According to LDA, Cu5IrTi3W in Amm2 (under 8 GPa) has a DOS near EF (about ±0.2 eV) of 0.636 states/eV per atom.
At the rev-vdW-DF2 level, H2SO4 in P212121 (remark: doubtful) shows a directionally averaged hole effective mass (harmonic mean) of 5.133 m₀.
At the PBE+U level, CrCsF6Ni in Imma shows a ΔEf of -2.89 eV atom⁻¹.
According to PBE, AlW2 in P42/mnm ((110) in-plane biaxial strain of +1%) has a theoretical electronic band gap of 0.00 eV.
According to LDA, FeS (iron(II) sulfide) in P63/mmc (remark: doubtful) has a largest on-site spin moment of 0.000 μ_B. When FeS (P-62c) is measured, the ordered moment is 3.21 μB (for Fe).
According to PBE, LiPd in P-6m2 has a DOS near EF (about ±0.2 eV) of 0.321 states/eV per atom and a ⟨vF⟩ of 7.374 10⁵ m/s.
According to r2SCAN, ordered Hf0.5Ti0.5C in P4/mmm has a DOS near EF (about ±0.2 eV) of 0.123 states/eV per atom, a polycrystalline shear modulus in the Voigt-Reuss-Hill approximation of 190.8 GPa, a VRH Young's modulus of 457.1 GPa, an elastic tensor component C11 of 502.1 GPa, an elastic tensor component C12 of 137.8 GPa and an elastic tensor component C13 of 115.0 GPa.
At the SevenNet-l3i5 (machine-learned potential) level, CdPbPt in P-42m shows a polycrystalline shear modulus in the Voigt-Reuss-Hill approximation of 13.77 GPa, a VRH Young's modulus of 38.58 GPa, a maximum phonon frequency at Γ (simulation cell) of 120.5 1/cm and an energy relative to the F-43m ordering of 18.94 meV per atom.
At the PBEsol level, a two-dimensional structure of MgO2Pb (biaxial in-plane strain ε = +3%) shows a nearest-neighbor distance averaged over all atoms of 2.127 Å, a thickness d from the bottommost to the topmost atom of 1.446 Å, a min. O–1NN distance of 2.058 Å and a first-shell O bond distance (max.) of 2.058 Å.
According to HSE06@PBE, Cs2SeBr6 (cesium hexabromoselenate) in Fm-3m (+1.2% uniaxial deformation along [111]) has a theoretical smallest direct gap of 3.130 eV.
According to EAM (force field), L10 PdPt in P4/mmm has a volume of 14.7 Å3/atom.
At the PBE level, B4Fe3Ni in Cm shows a magnetic moment of 0.21 μB/atom.